compound  space group  system  theory  remark  result  lab value
ordered Si<sub>0.5</sub>Ge<sub>0.5</sub>  I-4m2, #119  cell parameters taken from SiSn  LDA  -  DOS within ~0.2 eV of E<sub>F</sub> 0.456 states/eV per atom  -
B<sub>3</sub>PAs<sub>2</sub>  Imm2, #44  +0.8% isotropic strain within the (100) plane  PET-MAD-S 1.6 (machine-learned potential)  -  minimum optical phonon frequency ω<sub>min</sub> at the Γ point (imaginary modes negative) 183.4 cm^-1  -
K2TaNbO6  P4mm  +2% biaxial strain in the (001) plane  r2SCAN  -  elastic strain energy 12.25 meV atom⁻¹; avg. in-plane stress (+ = tension) 7.923 GPa  -
Na2NI  P-6m2  on the lattice of Na2NBr  LDA  -  DOS within ~0.2 eV of E<sub>F</sub> 0.369 states/eV per atom  -
TiVSi<sub>4</sub>  Amm2, #38  -  SevenNet-0 (machine-learned potential)  -  minimum optical phonon frequency ω<sub>min</sub> at the Γ point (imaginary modes negative) 122.1 cm^-1  -
Li2Co3BiO8  R-3m  -  PBEsol  -  ΔE<sub>f</sub> -1.38 eV per atom  -
ordered Hf<sub>0.5</sub>Zr<sub>0.5</sub>N  P3m1, #156  -  vdW-DF-cx  doubtful: it includes the strain energy of another functional's geometry  ΔE<sub>f</sub> -2.19 eV per atom  -
ZnCd3O4  P-43m  +2.25% uniaxial strain along [001], other dimensions held  r2SCAN  -  avg. NN distance r<sub>NN</sub> 2.084 Å; minimum first-shell coordination distance d<sub>min</sub> of Cd 2.219 Å; maximum first-shell bond length around cadmium 2.221 Å  -
V2O2Te  I41md  at 10 GPa  PBEsol  -  net spin moment 0.00 μ_B/atom  -
Al<sub>3</sub>B<sub>3</sub>N<sub>5</sub>P  Cm, #8  -  HSE06@PBE  -  calculated minimum vertical band gap 1.769 eV  -
AuInSn<sub>3</sub>  Cc, #9  uniaxial [001] strain of -1.5%  r2SCAN  -  maximum first-shell bond length around tin 3.070 Å; average transverse strain 0.619 %  -
PbF<sub>2</sub>  P4<sub>2</sub>/mnm, #136  at 2.5 GPa  HSE06@PBE  -  calculated minimum vertical band gap 4.935 eV  PbF2 (Fm-3m) at ambient pressure: band gap = 5.84 eV (298 K, reflectance)
GaSn<sub>2</sub>N  P6<sub>3</sub>/mmc, #194  -  PBE  doubtful: the k-mesh, or the interpolation on it, may be too coarse  DOS within ~0.2 eV of E<sub>F</sub> 0.392 states/eV per atom  -
ordered Hf<sub>0.5</sub>Zr<sub>0.5</sub>O<sub>2</sub>  P2<sub>1</sub>2<sub>1</sub>2, #18  -  PBE  -  volume 12.6 Å3/atom  -
ordered FeGe<sub>0.25</sub>Si<sub>0.75</sub>  R3, #146  -1% isotropic strain within the (0001) plane  PBE  -  elastic strain energy 3.296 meV atom⁻¹; avg. in-plane stress (+ = tension) -4.504 GPa  -
Mo3 Re1 S5 Se3  #156  uniaxial strain ε = +1% along [1-100]  PBE+D3(BJ)  -  net spin moment 0.04 μ_B/atom  -
ZrVHg  I4mm, #107  -  PET-OMat-S (machine-learned potential)  without LO-TO splitting  highest phonon wavenumber at q = 0 (without LO–TO splitting) 227 cm^-1  -
ordered Sc<sub>0.6</sub>Al<sub>0.4</sub>N  R-3m, #166  -  PET-OMat-S (machine-learned potential)  -  volume 10.3 Å3/atom  -
HfN  Fm-3m, #225  cell parameters taken from TiN  BLYP  -  DOS within ~0.2 eV of E<sub>F</sub> 0.258 states/eV per atom; average electron speed at the Fermi level 12.30 10⁵ m/s  -
CdTe  P6<sub>4</sub>22, #181  -  Stillinger-Weber (force field)  without LO-TO splitting  highest phonon wavenumber at q = 0 (without LO–TO splitting) 173 cm^-1  CdTe (F-43m): highest zone-centre phonon = 141 cm⁻¹ (Raman scattering)
SmYFe17  R3m  -  PBE  -  unit cell dimension a 8.477 Å; c-axis length 12.44 Å  -
gamma-Ge3N4  Fd-3m  -  PBEsol  doubtful: it includes the strain energy of another functional's geometry  ΔE<sub>f</sub> -0.14 eV per atom  Ge3N4 (phase not stated): formation enthalpy = -61.9 kJ/mol, or -0.0917 eV/atom (298 K)
ZrN  P6<sub>3</sub>/mmc, #194  uniaxial [11-20] strain of -0.75%  LDA  -  volume 11.6 Å3/atom  unstrained ZrN (Fm-3m): volume = 11.99 Å³/atom (diffraction)
A15 Mo<sub>3</sub>Ge  Pm-3n, #223  -  r2SCAN  -  bulk elastic modulus 253 GPa  -